DFT results

We ran SevenNet-l3i5 (machine-learned potential) on IrPd7 in Fm-3m and found that its V/N is 15.3 Å³ per atom.
When Ca2Ga2O5 in Ima2 ((001)-plane biaxial strain: +2%) is calculated with r2SCAN, the V/N is 12.5 Å³ per atom.
When Sr5Ag in P4/mmm ((100)-plane biaxial strain: -1%) is calculated with PET-MAD-S 1.6 (machine-learned potential), the V/N is 45.6 Å³ per atom.
When TiSe5 in Cmcm ((010)-plane biaxial strain: +2.4%) is calculated with PET-MAD-S 1.6+D3(BJ) (machine-learned potential), the V/N is 25.2 Å³ per atom.
When Na2IrF6 in P-31m is calculated with PBEsol, the V/N is 13.4 Å³ per atom.
When MnCoNi6 in Pmm2 (uniaxial [001] strain of -0.75%) is calculated with SevenNet-l3i5 (machine-learned potential), the V/N is 10.9 Å³ per atom.
We ran PET-OMat-S (machine-learned potential) on FeCo9Ni2 in P3m1 and found that its V/N is 10.9 Å³ per atom.
When MnAg3 in I4/mmm is calculated with MACE-MPA-0 (machine-learned potential) (remark: not the ground state), the V/N is 17.4 Å³ per atom.
When Na2AgAsSeS3 in Cm is calculated with r2SCAN, the V/N is 23.8 Å³ per atom.
When C3Si in Pmma is calculated with r²SCANh, the V/N is 8.0 Å³ per atom.
We ran r2SCAN on Hf2Ta5 in I4/mmm and found that its V/N is 19.3 Å³ per atom.
When Sc4Pt3Zn in P4/mmm ((001)-plane biaxial strain: +0.8%) is calculated with r2SCAN, the V/N is 18.0 Å³ per atom.
When CoPtNiSi3 in Pmm2 ((100)-plane biaxial strain: +1%) is calculated with PBEsol, the V/N is 13.4 Å³ per atom.
We ran PET-OMAD-S (machine-learned potential) on CsPdC2N2Br in I4/mmm (at 2 GPa) and found that its V/N is 21.9 Å³ per atom.
When Rb2Sc2Sb2S in I4/mmm is calculated with PET-MAD-S 1.6 (machine-learned potential), the V/N is 32.3 Å³ per atom.
We ran PBEsol on AgSnBi in P-43m and found that its V/N is 26.5 Å³ per atom.
We ran PET-MAD-S 1.6 (machine-learned potential) on BaSrTi2O6 in P4mm ((001)-plane biaxial strain: +1.6%) and found that its V/N is 12.6 Å³ per atom.
We ran PBEsol on VNi in P4/mmm and found that its V/N is 11.4 Å³ per atom.
We ran PET-MAD-S 1.6 (machine-learned potential) on Hg3ZnSe4 in Amm2 (+1.5% biaxial strain in the (100) plane) and found that its V/N is 28.3 Å³ per atom.
When CrMn3 in Pm-3m is calculated with MS-PBEl, the V/N is 10.6 Å³ per atom.
When MgCd3Po4 in P-43m is calculated with HSE06, the V/N is 38.1 Å³ per atom.
When Mg2Zn3S2Te3 in R3m (uniaxial [1-100] strain of -3%) is calculated with r2SCAN, the V/N is 26.1 Å³ per atom.
We ran PET-OMat-S (machine-learned potential) on Fe2In3 in P-3m1 (-1% biaxial strain in the (0001) plane) and found that its V/N is 19.1 Å³ per atom.
We ran r²SCAN+rVV10 on Sr2FeNbO6 in C2/m (uniaxial [010] strain of +1.2%) (remark: not the ground state) and found that its V/N is 12.5 Å³ per atom.
When Pb3HgTe4 in P1 is calculated with GFN1-xTB (tight binding) (remark: doubtful), the V/N is 29.5 Å³ per atom.
When CaScAl6 in P4/mmm ((001)-plane biaxial strain: -1.5%) is calculated with PET-OMat-S (machine-learned potential), the V/N is 18.1 Å³ per atom.
When ramsdellite TiO2 is calculated with HSE06, the V/N is 11.4 Å³ per atom. Experimentally, it has a volume of 11.43 Å³/atom (diffraction).
When Sn3Si in Imm2 is calculated with PBEsol, the V/N is 30.5 Å³ per atom.
We ran HSE06 on MgMoF6 in P-31c ((0001)-plane biaxial strain: -1.6%) and found that its V/N is 12.9 Å³ per atom.
We ran PET-MAD-S 1.6 (machine-learned potential) on NaSn2As2 in R-3m (uniaxial [1-100] strain of +0.75%) and found that its V/N is 25.7 Å³ per atom. When unstrained NaSn2As2 (R-3m) is measured, the volume is 25.55 Å³/atom (diffraction).
When W4VB6 in Cmmm is calculated with PBEsol, the V/N is 9.6 Å³ per atom.
When Mn2CoCd in F-43m is calculated with r2SCAN (remark: not the ground state; doubtful), the V/N is 14.9 Å³ per atom.